* indium(I) iodide, two-dimensional (2D) nanosheet: PBE electron effective mass 0.24 electron masses
* h-tungsten trioxide (No. 191), under an applied pressure of 10 GPa: PBEsol volume 14.2 Å³ per atom; vs expt.: WO3 (P6/mmm) at ambient pressure: volume 14.99 Å³/atom (diffraction)
* InGaP2 (No. 39): PBE calculated band gap 0.86 eV; vs expt.: InGaP2 (alloy, F-43m): band gap 1.9 eV (295 K)
* NbAg2 (No. 139), under an applied pressure of 9 GPa: PBEsol lattice constant a 2.755 Å, lattice constant c 12.57 Å, density 10.74 g/cm³, mean distance to the nearest neighbour 2.755 Å
* MnZnO2 (No. 156): PBEsol magnetic moment 1.24 μB per atom
* Pb3WS6 (No. 225), at the lattice parameters of Ba3WS6: PBE mean distance to the nearest neighbour 2.719 Å, mean distance from the Pb site to its first shell of neighbours 3.579 Å
* wurtzite aluminum arsenide (No. 186): r2SCAN+D3(BJ)-ATM+SOC volume 22.6 Å³ per atom; vs expt.: AlAs (F-43m): volume 22.67 Å³/atom (diffraction)
* titanium trifluoride (No. 221): WC density of states within about 0.4 eV of the Fermi level 0.523 states/eV per atom, spin polarisation near the Fermi level 96.74 %, largest spin moment on one atom 0.915 μB
* GeSiCSn (No. 8), biaxially strained by -3% in the (001) plane: PBE density of states within about 0.2 eV of the Fermi level 0.106 states/eV per atom, energy relative to the unstrained cell 17.64 meV/atom, mean in-plane stress, positive in tension -4.977 GPa
* cubic barium fluoride (No. 225): MACE-MPA-0 (machine-learned potential) volume 20.9 Å³ per atom; vs expt.: volume 19.86 Å³/atom (diffraction)
* GeSiO4 (No. 187): PBE (remark: doubtful) hole mass (harmonic mean over directions) 1.898 m_e
* CoZn (P-6m2), +0.75% biaxial strain in the (0001) plane: r²SCAN magnetic moment 0.86 μB per atom
* YGa2N3 (No. 164): PBE formation energy -0.46 eV per atom
* HfWO5 (No. 31): HSE06@PBE calculated band gap 2.58 eV
* WSSe, two-dimensional (2D) nanosheet, +0.75% in-plane biaxial strain: Stillinger-Weber (force field) energy relative to the unstrained cell 1.588 meV/atom, mean in-plane stress, positive in tension 1.111 N/m
* ScCr2 (No. 194): r²SCAN density 5.596 g/cm³, mean distance to the nearest neighbour 2.619 Å, lattice constant a 5.046 Å, lattice constant c 8.018 Å, mean distance from the Sc site to its 16 nearest neighbours 2.963 Å
* Hg4SSe3 (No. 156): Stillinger-Weber (force field) lowest optical phonon at the zone centre (negative if imaginary) 32.07 cm⁻¹
* GeSc2Se2Te2 (I-4m2): PBE hole mass (harmonic mean over directions) 0.266 m_e
* Sr2MnCrO6 (P4/mmm): PET-OMat-S (machine-learned potential) (remark: without LO-TO splitting) highest zone-center phonon 524 cm⁻¹
* 4H-SiC (P63mc), +1% biaxial strain in the (0001) plane, other dimensions held: WC calculated smallest direct gap 3.289 eV; vs expt.: unstrained SiC (3C, F-43m): smallest direct gap 6.0 eV (298 K)
* O1-NiO2 (P-3m1), -0.75% biaxial strain in the (0001) plane: HSE06 calculated smallest direct gap 2.640 eV
* cubic perovskite calcium titanate, under an applied pressure of 1.5 GPa: PET-OMAD-S (machine-learned potential) (remark: without LO-TO splitting) highest zone-center phonon 585 cm⁻¹
* WNbSe2Te2 (P3m1): LDA (remark: doubtful) density of states within about 0.4 eV of the Fermi level 0.489 states/eV per atom
* HgSiSe3 (No. 8), under an applied pressure of 1.5 GPa: rVV10 density 6.152 g/cm³, mean distance to the nearest neighbour 2.428 Å, mean distance from the Hg site to its first shell of neighbours 2.903 Å